First-principles data

Calculations on HfNbCoGe2 (space group #12) (+2% biaxial strain parallel to (001)) with DFT (PBEsol) yield a mean atomic volume of 16 Å3/atom.

As measured, C4H8N2S2 (C2/c) has a volume of 9.57 Å³/atom (273 K, diffraction). Calculations on C4H8N2S2 (space group C2/c) with r²SCAN+rVV10+SOC yield a mean atomic volume of 9 Å3/atom.

As measured, Cu2ZnSnS4 (I-4) has a volume of 20.02 Å³/atom (293 K, diffraction). Calculations on kesterite-type CZTS with vdW-DF2 yield a mean atomic volume of 23 Å3/atom.

With DFT-LDA, we obtain for ordered Mg0.5Cd0.5Se (space group #12) a mean atomic volume of 21 Å3/atom.